Calculated properties

formula & space group & case & method & result & observed \\
\hline
Ga3Ni2 & P-3m1 & - & GGA-PBEsol & calculated bandgap energy 0.00 eV & - \\
Cd$_{2}$SSe & P$\bar{4}$m2 & -2.4% equibiaxial strain in (001), other strain components zero & GGA-PBE & orientationally averaged effective hole mass (harmonic average) 0.215 m_e; total energy per atom referenced to zero strain 11.79 meV atom⁻¹; mean biaxial stress (tension positive) -2.824 GPa & - \\
SiGe & R$\bar{3}$m & - & CHGNet 0.3.0 (machine-learned potential) & volume 22.0 A^3/atom & - \\
zinc-blende CdTe & F-43m & - & GGA-PBEsol & volume 34.2 A^3/atom & volume 34.01 Å³/atom (diffraction) \\